Calculated properties

With GW (G0W0@PBE), we obtain for BaCaTi2O6 [P4mm] (-1.5% biaxial strain in the (001) plane) a calculated smallest valence-to-conduction band gap at the same k-point of 4.197 eV.
When Al0.5In0.5N (alloy, wurtzite, P63mc) is measured, the optical gap is 2.56 eV (film, sputtered on sapphire, degenerate n-type 10^20-10^21 cm-3, Burstein-Moss shifted). Calculations on InAlN2 [Cm] (+3.6% uniaxial strain along [010], other dimensions held) with HSE06@PBE yield a calculated smallest valence-to-conduction band gap at the same k-point of 2.085 eV.
With PBE, we obtain for MgBiSbSe₄ [No. 12] (+2% uniaxial strain along [100]) a calculated smallest valence-to-conduction band gap at the same k-point of 1.143 eV.
Experimentally, Al0.25In0.75P (alloy, P63mc) has a band gap of 2.05 eV (nanostructure, 300 K, cathodoluminescence). With HSEsol, we obtain for ordered Al₀.₂₅In₀.₇₅P [No. 215] a calculated smallest valence-to-conduction band gap at the same k-point of 1.810 eV.
With r2SCAN, we obtain for Te₂MoO₉ [No. 65] a calculated smallest valence-to-conduction band gap at the same k-point of 1.713 eV.
In experiments on CuAlTe2 (I-42d) at ambient pressure, the band gap is 2.06 eV (approximate). With B3LYP, we obtain for CuAlTe₂ [No. 156] (at 6 GPa) a calculated smallest valence-to-conduction band gap at the same k-point of 0.801 eV.
Calculations on HfSn3O8 [P-42m] with GW (G0W0@PBE) yield a calculated smallest valence-to-conduction band gap at the same k-point of 3.003 eV.
With PBE, we obtain for Sr₃Sn₂O₇ [No. 139] a calculated smallest valence-to-conduction band gap at the same k-point of 2.387 eV.
With LDA, we obtain for Na₂TiCl₆ [No. 225] a calculated smallest valence-to-conduction band gap at the same k-point of 1.784 eV.
When unstrained PbSnO3 (Fd-3m) is measured, the band gap is 2.8 eV (powder, UV-vis diffuse reflectance). Calculations on PbSnO₃ [No. 38] (+1.5% biaxial strain in the (010) plane) with PBE yield a calculated smallest valence-to-conduction band gap at the same k-point of 1.565 eV.
With PBE0@PBE, we obtain for Rb2Ca2Cl5Br [Cmmm] a calculated smallest valence-to-conduction band gap at the same k-point of 6.750 eV.
Experimentally, AlN (P63mc) has a band gap of 6.02 eV (wurtzite, 298 K). With PBE, we obtain for wurtzite AlN a calculated smallest valence-to-conduction band gap at the same k-point of 4.009 eV.